Crystal & Space group & Case & experiment & Functional & Remark & Result \\
\hline
Pb$_{2}$HfTiO$_{6}$ & P4mm & - & - & PBE & without LO-TO splitting & highest Γ-point phonon frequency 747 cm⁻¹ \\
monoclinic AlNbO4 & C2/m & - & - & SCAN & doubtful & hole eff. mass (directional harmonic avg.) 2.853 m_0 \\
wurtzite CdO & P63mc & - & CdO (rocksalt, Fm-3m): highest zone-centre phonon 262 cm⁻¹ (infrared measurements) & PBE & without LO-TO splitting & highest Γ-point phonon frequency 422 cm⁻¹ \\
Sn4S3Se & Cmmm & on the lattice of Pb4S3Se & - & PBEsol & - & mean nearest-neighbour distance 2.957 angstrom; average nearest-neighbor distance at the 6-coordinate Sn site 2.976 angstrom \\
BST50 & Cm & (001)-plane biaxial strain: +1% & - & MACE-MPA-0+D3(BJ) (machine-learned potential) & - & lowest optical phonon frequency at Γ (imaginary shown as negative) 83.94 cm⁻¹ \\
SbNbS$_{4}$ & P$\bar{6}$m2 & (0001)-plane biaxial strain: +2%, cell clamped out of plane & - & PBE+D3(BJ) & - & mean nearest-neighbour distance 2.582 angstrom; min. Nb–1NN distance 2.515 angstrom; maximum distance from Nb to its first-shell neighbors 2.515 angstrom \\
thorium disilicide & I4$_{1}$/amd & - & band gap 0 eV (a metal, no gap) & LDA & - & calculated band gap 0.0 eV \\
CuPF$_{4}$ & R$\bar{3}$m & - & - & TPSS & - & formation energy per atom -1.2 eV per atom \\
TaWTe4 & P-6m2 & - & - & rev-vdW-DF2 & - & electronic density of states near the Fermi level (within about 0.2 eV) 0.529 states/eV per atom \\
Be$_{4}$TeO$_{7}$ & F$\bar{4}$3m & - & a = 7.577 Å (diffraction), density 4.2 g/cm³ (cubic, powder, measured density) & PBEsol & - & unit-cell parameter a 7.605 angstrom; crystal density 4.163 g cm⁻³; mean nearest-neighbour distance 1.655 angstrom \\
NbRu & P4/mmm & uniaxially strained by +1% along [110], zero transverse strain & - & PBE & - & electronic density of states near the Fermi level (within about 0.2 eV) 1.176 states/eV per atom; avg. Fermi velocity v$_{F}$ 4.579 10⁵ m/s; strain energy per atom 1.621 meV/atom; stress along the uniaxial loading direction (positive for tension) 2.989 GPa \\
VNbN$_{2}$ & P$\bar{6}$m2 & - & - & PBE & - & unit-cell parameter a 2.893 angstrom; unit-cell parameter c 5.361 angstrom; crystal density 7.343 g cm⁻³; mean nearest-neighbour distance 2.120 angstrom; min. N–1NN distance 2.097 angstrom; maximum distance from N to its first-shell neighbors 2.188 angstrom \\
HInO$_{2}$ & Pnnm & - & HInO2 (Pmn21): volume 9.80 Å³/atom (diffraction) & SevenNet-l3i5 (machine-learned potential) & - & volume 10 A^3/atom \\
TaGeSi & I4mm & -1% uniaxial deformation along [110] & - & PBEsol & - & volume 15 A^3/atom \\
Sn$_{2}$Ge$_{5}$Si$_{5}$ & P1 & +0.75% shear deformation between [010] and [001] & - & PET-OMAD-S (machine-learned potential) & - & strain energy per atom 0.105 meV/atom; stress in shear 0.184 GPa \\
ZrSSe & - & two-dimensional structure, at the lattice parameters of SnSSe & - & HSE06 & - & calculated band gap 1.4 eV \\
SnSi5 & P21/m & -2% biaxial strain in the (001) plane & - & r2SCAN & - & strain energy per atom 10.55 meV/atom; avg. in-plane stress (+ = tension) -3.883 GPa \\
HfNbCSi & R3m & - & - & PET-OMAD-S (machine-learned potential) & - & volume 15 A^3/atom \\
rock salt barium sulfide & - & - & electronic permittivity 4.5 (rock-salt), refractive index 2.155 (B1, rock salt, at 589 nm) & PBEsol & - & ⟨ε$_{∞}$⟩ 4.989; orientationally averaged refractive index in the long-wavelength limit 2.234; birefringence n$_{∥}$ − n$_{⊥}$ relative to the optic axis 0.000 \\
PdRuSi2 & P21/m & +1% biaxial strain in the (001) plane & - & PBE & - & strain energy per atom 2.516 meV/atom; avg. in-plane stress (+ = tension) 2.868 GPa \\
Cu$_{5}$NiSn$_{2}$ & Amm2 & 10 GPa & - & RPBE & - & DOS at the Fermi level 0.367 states/eV per atom \\
WMoS$_{2}$Se$_{2}$ & P3m1 & (0001)-plane biaxial strain: +3% & - & PBE+D3(BJ) & - & strain energy per atom 24.78 meV/atom; avg. in-plane stress (+ = tension) 6.952 GPa \\
Ge$_{3}$Si & P3m1 & -2.4% uniaxial deformation along [1$\bar{1}$00] & - & PBEsol & - & strain energy per atom 5.178 meV/atom; stress along the uniaxial loading direction (positive for tension) -3.095 GPa \\
GaAlAs2 & P3m1 & -1.6% biaxial strain in the (0001) plane & - & PBE & - & strain energy per atom 6.013 meV/atom; avg. in-plane stress (+ = tension) -2.603 GPa \\